DFT results

## ScZr2O5Br (Pmmn, orthorhombic), spin-unpolarized
r²SCAN+D4 results
computed minimum direct band gap: 3.97 eV

## NaCu3O2 (Ibam, orthorhombic)
HSE results
computed minimum direct band gap: 2.31 eV

## mercury gallium telluride (Pc, monoclinic)
HSE results
computed minimum direct band gap: 1.56 eV

## BaNd2ZnO5 (I4/mcm, tetragonal)
HSE results
remark: 4f levels left out
computed minimum direct band gap: 4.73 eV

## Bi2SiO5 (Cmcm)
HSE results
computed minimum direct band gap: 4.05 eV

## Mg2Al2Se4S (P-3m1, trigonal)
HSE results
computed minimum direct band gap: 2.32 eV

## Zn2Mo3O8 (P63mc)
r²SCANh results
computed minimum direct band gap: 2.72 eV
theoretical density: 6.41 g/cm3
expt.: smallest direct gap 1.9 eV (single crystal, photoelectrochemical photocurrent spectrum)

## BaSb2S4 (P21, monoclinic)
HSE results
computed minimum direct band gap: 1.70 eV
computed SOC-corrected band gap: 1.63 eV

## CuInSnSe4 (I-4)
HSE results
computed minimum direct band gap: 1.27 eV

## Mg2P2Se6 (R-3, rhombohedral)
HSE results
computed minimum direct band gap: 3.01 eV

## ZnZrNb2O8 (P2)
HSE results
computed minimum direct band gap: 4.92 eV

## CuGeI2 (P-3m1, trigonal)
HSE results
computed minimum direct band gap: 0.17 eV

## KLiI2 (P63/mmc, hexagonal)
HSE results
computed minimum direct band gap: 4.82 eV

## SrLu2O(BO3)2 (Pnma, orthorhombic)
HSE results
computed minimum direct band gap: 5.35 eV

## Sc(CN2)F (C2/m, monoclinic)
HSE results
computed minimum direct band gap: 4.92 eV
theoretical density: 2.35 g/cm3
decomposition energy ΔE_d (compound minus competing phases): 40 meV atom⁻¹

## KCuAu2S2 (P2/c, monoclinic)
HSE results
computed minimum direct band gap: 2.44 eV